When tetragonal B2CGdPt2 in I4/mmm, tetragonal is calculated with DFT-r2SCAN, the largest site-resolved magnetic moment is 6.98 μB, the saturation magnetization is 0.00 T, the unsigned degree of spin polarisation at EF is 0.0 % and the energetic preference for ferromagnetism over the lowest-lying alternative ordering is -3 meV per magnetic atom.
When vacancy on a threefold site of polar HfO2 at a relative chemical potential Δμ(O) of −2.6 eV is calculated with our DFT code (r2SCAN, Freysoldt) (remark: Fermi level 2 eV below the conduction edge), the formation energy E_f is 3.83 eV.
We ran DFT-r2SCAN on SmNi4Sn in F-43m and found that its mass density is 9.54 g/cm3, its decomposition energy ΔEd (compound minus competing phases) is 75 meV atom⁻¹ and its D(EF) is 0.88 per eV per atom.
When a (100)-oriented surface of monoclinic Ba2Pd2Sn in C2/c, monoclinic is calculated with DFT-r2SCAN, the γ_surf is 0.5 J/m^2.
We ran VASP (PBE, rigid bands) on the H/Si5/H stack (0.5% tensile strain, 1.7E13 electrons/cm²) and found that its ΔEg (Stark) is -51 meV.
We ran r2SCAN+rVV10 on cubic Br3CsPd in Pm-3m, cubic (non-spin-polarized) and found that its mass density is 5.56 g/cm3, its cohesive energy per atom is 3.05 eV/atom and its D(EF) is 0.238 per eV per atom.
We ran DFT-r2SCAN on trigonal MgO2Zn in P3m1, trigonal and found that its magnetic moment is 0.0 Bohr magnetons per atom.
When H|Si1Ge1Si1|H at +3% strain with 4×10¹² electrons per cm² is calculated with VASP (PBE, rigid bands), the ΔEg (Stark) is -11 meV and the gate bias voltage is 1.11 V.
When a (100)-oriented surface of tetragonal AlGe2PtTh in I4mm, tetragonal is calculated with r2SCAN+rVV10, the work function φ is 4.1 eV.
We ran r2SCAN+rVV10 on rhombohedral Br6HfSn in R-3, rhombohedral and found that its enthalpy of formation is -1.3 eV/atom.
When trigonal C2Gd2ITh in P-3m1, trigonal is calculated with DFT-r2SCAN (remark: the magnetic order is undecided), the magnetic moment is 2.4 Bohr magnetons per atom.
When a layer of silicon 34 nm thick, doped with 4×10²⁰ cm⁻³ arsenic on a substrate with 5×10¹⁸ cm⁻³ boron and held at 1250 °C for 0.01 s with the interstitial concentration scaled by a factor of 3 is calculated with our DFT code (PBEsol), the sheet resistance (Rsh) is 162 Ω/sq and the active doping level at the surface is 25.4 10¹⁹ cm⁻³.
We ran DFT-r2SCAN on a (001)-oriented surface of orthorhombic NiZr3 in Cmcm, orthorhombic (non-spin-polarized) and found that its γ_surf is 2.0 J/m^2.
We ran DFT-HSE06 on vacancy-ordered double perovskite cesium tellurium chloride and found that its calculated smallest valence-to-conduction band separation at the same k-point is 3.52 eV.
When TiN: the TiN(001) surface with 1 N and 4 O added, structure 0a172c is calculated with our DFT code (PBEsol), the E − E_start is 1.07 eV.
When a (11-23)-oriented surface of rhombohedral CoKS2 in R-3m, rhombohedral (non-spin-polarized) is calculated with r2SCAN+rVV10 (remark: may be polar), the γ_surf is 0.8 J/m^2.
When IrSi2 in P4/mmm is calculated with DFT-r2SCAN, the enthalpy of formation is -0.1 eV/atom.
We ran DFT-r2SCAN on Y2PtGa in Amm2 and found that its enthalpy of formation is -1.0 eV/atom.
When orthorhombic calcium selenate in Cmce, orthorhombic is calculated with DFT-r2SCAN, the mean atomic volume is 14 Å³ per atom.
We ran DFT-HSE06 on monoclinic Ge2LiN3 in Cc, monoclinic and found that its calculated E_gap is 3.6 eV. When Ge2LiN3 (Cmc21) is measured, the optical gap is 3.9 eV (at room temperature, by diffuse reflectance, on a powder).
We ran VASP (RPBE) on Pt3Sn/Pt(111) (ε = −0.7%, T = 100 °C) and found that its d-band center relative to the Fermi level is -2.12 eV, its lowest second-layer exchange energy is 0.34 eV, its adsorbate–substrate stretch frequency of on-top CO is 484 cm⁻¹, its adsorbate desorption temperature is 345 K and its CO surface coverage is 0.27 ML.
When HO–Si(CH2)–O–Si–CCH dimers at +1.5% strain is calculated with DFT-PBE, the destabilization energy from strain and crowding is 0.96 eV per dimer.
We ran VASP (PBEsol with hybrid band edges) on sodium-doped SnS with a dopant concentration of 10^19.6 cm⁻³, annealed at 350 °C after growth at 500 °C, an anion share of 1 and a hydrogen partial pressure of 10^−4 bar (remark: hydrogen from H2 or its compound with the anion, whichever gives it the lower chemical potential; in holes, at the solubility limit) and found that its doping limit in cm⁻³ (log10) is 20.23.
We ran DFT-r2SCAN on a (010)-oriented surface of orthorhombic Ru2Si in Pnma, orthorhombic and found that its work function φ is 4.8 eV.